Computed values

| formula | space group | system | method | calculated lowest direct band-gap energy E_dir [eV] | experimental value |
|---|---|---|---|---|---|
| monoclinic Sn2Ge3SiN8 | Pm | +2% (001) biaxial strain, out-of-plane dimension fixed | PBE0@PBE | 2.898 | - |
| kyawthuite (bismuth antimonate) | C2/c | [010]–[001] shear strain: +3.6% | PBEsol+D3(BJ) | 2.618 | - |
| tetragonal Y2ScAlO6 | P4/mmm | - | hybrid DFT (HSE06) | 4.019 | - |
| hexagonal WSSe | P-6m2 | -1% (0001) biaxial strain | vdW-DF-cx | 1.199 | WSSe (alloy, P63/mmc): optical gap 1.77 eV (1 layer, micro-photoluminescence peak) |
| wurtzite aluminum antimonide | - | +0.5% (11-20) biaxial strain | GLLB-SC | 1.806 | unstrained AlSb (F-43m): smallest direct gap 2.22 eV (300 K) |
| MgZn2O3 | P3m1 | +3% biaxial strain in the (10-10) plane | PBE+D3(BJ) | 1.111 | MgZn2O3 (alloy, P63mc): band gap 3.99 eV (film, optical transmission) |
| orthorhombic tridymite (silica) | C222_1 | - | DFT (r2SCAN) | 6.334 | SiO2 (P42/mnm): optical gap 8.75 eV (single crystal, 290 K, optical absorption threshold) |
| monoclinic Ta3VS10 | Pm | - | HSEsol | 1.690 | - |